First-principles data

[GFN1-xTB (tight binding)] zincblende copper(I) chloride (space group F-43m), -2% uniaxial strain parallel to [001]: cell volume per atom = 20.8 Å^3/atom [experiment: unstrained CuCl (F-43m): volume = 19.90 Å³/atom (diffraction)]
[DFT (r2SCAN)] potassium tantalum niobium oxide K₂TaNbO₆ (space group Fm-3m) (remark: doubtful): ⟨d_NN⟩ = 2.164 Å, shortest Nb–X distance (X any atom) = 1.998 Å
[PBE+D3(BJ)] zinc telluride, (001) in-plane biaxial strain of +2% (remark: doubtful): orientationally averaged electronic relative permittivity ε_r,∞ = 8.961 [experiment: unstrained ZnTe (F-43m): electronic permittivity = 7.28 (300 K)]
[DFT-PBEsol] magnesium cadmium tin arsenide MgCdSn₂As₄ (space group I-4), fixed MgCdSn₂P₄ cell: theoretical band gap = 0.54 eV
[SevenNet-l3i5 (machine-learned potential)] Ba4HfO6 (space group R-3c), +0.5% uniaxial strain along [0001]: elastic strain energy = 0.246 meV atom⁻¹, σ (uniaxial, tension positive) = 0.829 GPa
[DFT (LDA)] NaCl-type thallium iodide: Hill shear modulus = 8.73 GPa, polycrystalline Young's modulus (Hill) = 23.18 GPa, Voigt-Reuss-Hill Poisson ratio ν_VRH = 0.327
[AM05] ruthenium palladium silicide RuPdSi₄ (space group P4/mmm): formation energy from the elements = -0.37 eV atom⁻¹
[DFT (LDA)] NbTa₂CN₂ (space group P-6m2): average DOS within approximately ±0.2 eV of the Fermi level = 0.390 states/eV per atom